How well do first-principles methods describe CsCl-type VMn?

Lattice constant a. Calculations give 2.812 Å with LDA, 2.856 Å with r²SCAN, 2.872 Å with GGA-PBE and 2.837 Å with GGA-PBEsol. Experiment gives 2.9 Å (diffraction) and 2.904 Å (powder, X-ray Debye-Scherrer).

Volume. Calculations give 13.17 Å³/atom with r²SCAN, 11.42 Å³/atom with GGA-PBEsol, 11.12 Å³/atom with LDA, 11.88 Å³/atom with SevenNet-l3i5 (machine-learned potential), 11.92 Å³/atom with CHGNet 0.3.0 (machine-learned potential), 11.85 Å³/atom with PET-OMat-S (machine-learned potential), 11.91 Å³/atom with SevenNet-0 (machine-learned potential), 11.88 Å³/atom with MACE-MPA-0 (machine-learned potential), 12.91 Å³/atom with r2SCAN+rVV10, 11.58 Å³/atom with TPSS, 11.63 Å³/atom with MS2, 11.92 Å³/atom with GGA-PBE, 11.78 Å³/atom with r2SCAN-L and 11.7 Å³/atom with PET-MAD-S 1.6 (machine-learned potential). Measurements give 12.19 Å³/atom (diffraction).